Calculated properties

1. HfNbCrN3 in P3m1, +2% uniaxial strain along [0001]: PBEsol V/N 10 Å^3/atom
2. K2BaS2 in P-3m1, no. 164, +0.5% uniaxial strain along [11-20]: B3PW91 calculated E_gap 4.2 eV
3. Al3CoGd8 in P63mc, no. 186: PBE+U maximum atom-resolved spin moment 7.020 Bohr magnetons
4. Mo3V3C4 in Amm2, no. 38: PBE V/N 10 Å^3/atom
5. HfTiVN3 in P-3m1, P-3m1 order with 0% unlike pairs: PBE electronic DOS in a window of about ±0.4 eV centered on the Fermi energy 0.534 states/eV per atom
6. NiCl2 in P-3m1: vdW-DF-cx formation energy -0.8 eV/atom; vs experimental value: NiCl2 (CdCl2 type, R-3m): formation enthalpy = -305.5 kJ/mol
7. hcp Ni in P63/mmc, no. 194, -1.5% biaxial strain in the (0001) plane: revPBE V/N 11 Å^3/atom; vs experimental value: unstrained Ni (Fm-3m): volume = 10.94 Å³/atom (293 K, diffraction)
8. Pt2Co3Mn3 in P4mm, no. 99, +2% biaxial strain in the (001) plane: r2SCAN (remark: not the ground state) magnetic moment per atom 2.3 μ_B/atom
9. HfSSe in P3m1, no. 156: PET-MAD-S 1.6+D3(BJ) (machine-learned potential) formation energy -1.7 eV/atom
10. ZnMg5O6 in C2/m, no. 12, -0.75% biaxial strain in the (010) plane: SevenNet-l3i5 (machine-learned potential) V/N 10 Å^3/atom
11. TaNb2 in Fmmm, -1.6% biaxial strain in the (001) plane: PBE distance from Nb to its farthest first-shell neighbor 2.902 Å, lattice strain Δd/d_0 of the (001) planes 2.069 %
12. layered MnLi2O3, +0.8% uniaxial strain along [010]: PBE+U (remark: doubtful) electron effective mass 2.84 m0
13. Hg3Cd5Te8 in Pm, no. 6, +3% biaxial strain in the (010) plane: LDA (remark: doubtful) total energy per atom referenced to zero strain 11.77 meV/atom
14. PdTe2 in P-3m1: rev-vdW-DF2 electronic DOS in a window of about ±0.2 eV centered on the Fermi energy 0.480 states/eV per atom, average v_F 6.872 10⁵ m/s
15. SbGaAl2N4 in P3m1: r2SCAN electronic DOS in a window of about ±0.2 eV centered on the Fermi energy 0.355 states/eV per atom
16. WSO6 in P4mm, no. 99: LDA+U (remark: doubtful: it relaxed to a cell whose proportions differ from the given one's by over 8%) V/N 12 Å^3/atom
17. Zn2CdSnO4 in P1, no. 1: SevenNet-l3i5 (machine-learned potential) Voigt–Reuss–Hill shear modulus 23.31 GPa, VRH Young's modulus 64.34 GPa, ν_VRH 0.380, v_L (polycrystal) 4.501 km/s, isotropic aggregate V_S 1.979 km/s, θ_D from elastic constants 270.6 K
18. Eu2OTe in R-3m, no. 166: MACE-MPA-0 (machine-learned potential) elastic tensor component C44 40.98 GPa, ν_VRH 0.327, v_L (polycrystal) 3.334 km/s, isotropic aggregate V_S 1.689 km/s, θ_D from elastic constants 195.5 K
19. GeSiO4 in P21, no. 4, -1.5% biaxial strain in the (001) plane: PBEsol calculated smallest direct gap 4.143 eV
20. NiAs-type VP: r2SCAN (remark: doubtful: a missing or small moment may come from starting with too little spin, or none) formation energy -0.9 eV/atom; vs experimental value: formation enthalpy = -255.2 kJ/mol (298 K)
21. rock-salt CaO in Fm-3m, no. 225: PBE unit cell dimension a 4.839 Å, theoretical density 3.287 g cm⁻³, avg. NN distance r_NN 2.420 Å; vs experimental value: a = 4.811 Å, density = 3.32 g/cm³ (293 K, approximate)
22. VWCr2N4 in P3m1, no. 156: PBEsol theoretical density 9.520 g cm⁻³, avg. NN distance r_NN 2.048 Å, unit cell dimension a 2.747 Å, c-axis length 21.07 Å, average nearest-neighbor distance at the 6-coordinate V site 2.065 Å
23. GaP in R-3m, no. 166, at 4 GPa: LDA V/N 19 Å^3/atom; vs experimental value: GaP (F-43m) at ambient pressure: volume = 20.24 Å³/atom (diffraction)
24. Sn2BiKO6 in Amm2, no. 38, at 8 GPa: PBE0@PBE calculated E_gap 4.4 eV
25. MgZn2Br6 in P-3m1, no. 164: HSE06@PBE calculated E_gap 3.6 eV
26. Ti2WHfSi4 in Pm, no. 6: SevenNet-l3i5 (machine-learned potential) bulk modulus B_0 172 GPa
27. Zn6CdO7 in Imm2, no. 44: PBE V/N 13 Å^3/atom
28. Ti4Si3Ge in Fmmm, no. 69: MACE-MPA-0 (machine-learned potential) lowest optical-branch frequency at the BZ center (negative for an imaginary mode) -77.56 cm^-1
29. Ti2ZrBa3Se9 in P4mm, no. 99, +2.4% biaxial strain in the (100) plane, other dimensions held: r2SCAN electronic DOS in a window of about ±0.4 eV centered on the Fermi energy 0.174 states/eV per atom
30. γ-Li3AsO4: SevenNet-0+D3(BJ) (machine-learned potential) V/N 11 Å^3/atom
31. SnGeSi2O8 in Imm2, no. 44, -2% biaxial strain in the (010) plane: LDA electron effective mass 0.35 m0
32. NbCo2 in P6422, at 4.5 GPa: PBE magnetic moment per atom 0.1 μ_B/atom